Simulation summary

As measured, Cl2 Hg1 (Pnma) has a volume of 27.37 Å³/atom (diffraction). DFT (r2SCAN) predicts that Cl2 Hg1 (Pnnm, No. 58) has a volume of 28.4 Å^3/atom.
DFT (r2SCAN) gives LaGeSbO6 (P312) a shear elastic modulus of 64 GPa and a Young's modulus E of 169 GPa.
r2SCAN+U predicts that Nb6 O11 V3 (P1, No. 1) has a bulk modulus K of 169 GPa.
r2SCAN, with independent particles predicts that N4 Si1 Ta3 (Pm3̄m, No. 221) has an extinction coefficient κ of the film at a wavelength of 248 nm of 1.60 and an index of refraction of the film at 248 nm of 1.50.
hybrid DFT (HSE06) gives S1 Si2 Te1 (Cc, No. 9) a theoretical minimum direct band gap of 1.06 eV.
DFT (r2SCAN) gives HfTa10Nb3C7 (P3) an enthalpy of formation of -0.68 eV atom⁻¹.
DFT (r2SCAN) gives Bi4 Cs1 Hf3 Sn1 (P6/mmm, No. 191) a net magnetization of 0.00 Bohr magnetons per atom.
DFT (r2SCAN) predicts that Au1 Hf1 Ta1 (P4/nmm, No. 129) has a bulk modulus K of 167 GPa.
perturbation theory (r2SCAN) gives Cd1 Te2 (Pa3̄, No. 205) (temperature: 600, bands: hse06, carriers: holes, doping: 19) an AMSET input high-frequency relative permittivity of 12.6.
hybrid DFT (HSE06) gives Na1 S3 Tm1 Zn1 (R3m, No. 160) (remark: 4f levels left out) a theoretical minimum direct band gap of 3.67 eV and a bandgap calculated with spin–orbit coupling (SOC) of 3.11 eV.
DFT (r2SCAN) gives B3 Li1 Mg1 (R3̄m, No. 166) a crystallographic density Dx of 2.00 g/cm3, a formation energy with respect to competing phases of 42 meV per atom, a crystal binding energy relative to isolated atoms of 4.55 eV atom⁻¹ and a density of states at the Fermi energy of 0.21 per eV per atom.
HSE06+D3 predicts that Re1 S28 Ta1 W12 (Pm, No. 6) has a net magnetization of 0.00 Bohr magnetons per atom.
Boltzmann equation in r2SCAN, with S's mass set to 227 predicts that Ac2S3 (R-3c) (temperature: 300, mass of: S, mass: 227.0) has a κl,avg (300 K, BTE, r2SCAN, mass of one element modified) of 1.83 W/(m K), a largest eigenvalue of κ_lat (r2SCAN, phonon BTE, T = 300 K, one element's mass altered) of 1.94 W/(m K), a smallest principal component of the lattice thermal conductivity tensor at 300 K from the Boltzmann transport equation with r²SCAN and a modified mass for one element of 1.78 W/(m K), a lattice thermal conductivity anisotropy κ_max/κ_min at 300 K with one element's mass changed (BTE, r2SCAN) of 1.09, an isotopically pure average lattice thermal conductivity at 300 K (r2SCAN, BTE, one element's mass changed) of 1.84 W/(m K) and a mean relative phonon linewidth at 300 K (BTE, r2SCAN, one element's mass changed) of 1.78 %.
DFT (r2SCAN) predicts that Al1 O1 Y1 (P4/nmm, No. 129) has a width of the transparency window above the lowest plasmon of 0.00 eV, a hyperbolic bandwidth of 3.43 eV, a chroma of 2, a lightness in CIE L*a*b* colour space of 87, a color coordinate a* of 0.00 and a yellowness (b*) of 1.
As measured, BeO (bromellite, P63mc) has a thermal conductivity of 370 W/(m K) (in the basal plane). As measured, BeO (wurtzite, P63mc) has a thermal conductivity of 260 W/(m K). DFT (r2SCAN) predicts that BeO (P63mc) has an aa component of the lattice thermal conductivity tensor at 300 K (BTE with r2SCAN force constants) of 339.75 W/(m K), a b-axis lattice thermal conductivity at 300 K from the Boltzmann transport equation with r2SCAN of 339.75 W/(m K), a r2SCAN BTE lattice thermal conductivity along c at 300 K of 257.29 W/(m K), a thermal-conductivity-weighted median phonon mean free path at 300 K from r2SCAN BTE calculations of 95.3 nm, an average LTC at 300 K excluding isotope scattering, from r2SCAN Boltzmann transport calculations of 318.42 W/(m K) and a four-phonon (4ph) share of scattering among the phonons responsible for heat transport at 300 K from the Peierls–Boltzmann equation in r2SCAN of 4.6 %.
DFT (r2SCAN) gives Bi2 Rh3 (R3̄m, No. 166) a net magnetization of 0.00 Bohr magnetons per atom.
r2SCAN+rVV10 gives Y3InTe2 (Immm) an a-axis plasma frequency of 2.76 eV, a b-axis plasma energy ħω_p of 2.72 eV, a c-axis plasma energy ħω_p of 2.08 eV and a maximum plasma frequency over all directions of 2.76 eV.
DFT (r2SCAN) predicts that Al3 Hf2 Ti1 W1 (P6mm, No. 183) (remark: with spin-orbit coupling) has a formation energy with respect to competing phases of 31 meV per atom.
DFT (r2SCAN) gives Al2 Au1 Li1 (F4̄3m, No. 216) a volume of 15.3 Å^3/atom.
r2SCAN with independent particles and HSE06's gap, where absorption reaches 1 per μm gives Cu3 O4 P1 (P3̄m1, No. 164) (remark: by direct transitions alone, 0.55 eV above the indirect gap) a threshold energy hν for an absorption coefficient of 1 per micron of 2.43 eV.
DFT (r2SCAN) predicts that Pt1 Rh3 Sb4 Y1 Zr3 (R3m, No. 160) has a theoretical Kane energy parameter of the lowest vertical band-to-band transition of 0.10 eV.
AMSET without the carriers' screening of phonons (r2SCAN's bands fitted to HSE06's, with spin-orbit coupling) gives PbCuScS3 (Cmcm) (temperature: 900, bands: hse06, carriers: electrons, doping: 19) an electron mobility at 900 K (AMSET) of 2 cm² V⁻¹ s⁻¹, an AMSET electron mobility along the second-best axis at 900 K of 2 cm² V⁻¹ s⁻¹, a Fröhlich scattering fraction for electrons in the impurity-free crystal at 900 K of 97 %, a 1/τ_POP (electrons, pure crystal, 900 K) of 668.3 per ps, an AMSET carrier mobility at an n-type doping level of 10¹⁹ cm⁻³ and T = 900 K of 2 cm² V⁻¹ s⁻¹ and an electrical conductivity σ calculated with AMSET for 10¹⁹ cm⁻³ electron doping at 900 K of 3 S/cm.
DFT (r2SCAN) gives a (212)-oriented surface of Ir1 Si1 V6 (P4̄m2, No. 115) an E_surf of 2.99 J m⁻².
hybrid DFT (HSE06) predicts that Bi1 H2 Mn2 Sb1 Sr2 (P4mm, No. 99) has an ω_max(Γ) in HSE06 without LO-TO splitting of 826 1/cm, a maximum IR mode intensity calculated with HSE06 of 5823 km/mol per formula unit, a total IR intensity per unit volume (HSE06) of 65.01 km/mol per Å³ and a HSE06 IR intensity ratio I_max/ΣI of 49 %.
Experimentally, Mo1 O3 (Pnma) has an ionisation energy of 9.5 eV. DFT (r2SCAN) gives a (101̄1)-oriented surface of Mo1 O3 (R3̄, No. 148) an ionization potential of 7.91 eV.
DFT (r2SCAN) gives inverse spinel Mg₂SnO₄ (Imma, No. 74) a shear elastic modulus of 75 GPa and a Young's modulus E of 192 GPa.
AMSET (on HSE06's bands) predicts that Al3 Bi1 In2 Sb4 (R3m, No. 160) (wavelength: 980, thickness: 1000, diameter: 20, bias: 1, gap: HSE06, bands: hse06) has a μe in the photodiode of 4166.3 cm² V⁻¹ s⁻¹ and a μp in the photodiode of 1068.4 cm² V⁻¹ s⁻¹.
In the lab, O7 Sn2 Ta2 (Fd-3m) shows a volume of 13.08 Å³/atom (diffraction). DFT (r2SCAN) predicts that O7 Sn2 Ta2 (P1, No. 1) (no spin) has a volume of 13.9 Å^3/atom.
r2SCAN+rVV10 gives In2 S5 Ti1 (C2/m, No. 12) an enthalpy of formation of -0.98 eV atom⁻¹.
DD-RSH-CAM predicts that BP (P63mc) has a theoretical DD-RSH-CAM direct–fundamental gap difference Eg,dir − Eg of 1.97 eV.
r2SCAN+rVV10 predicts that Ba3 Bi1 N1 (R3̄m, No. 166) has a shear elastic modulus of 21 GPa and a Young's modulus E of 52 GPa.
r2SCAN+rVV10 predicts that Cd3 Ge1 Li2 S1 Se2 Te3 (Cm, No. 8) has a volume of 29.3 Å^3/atom.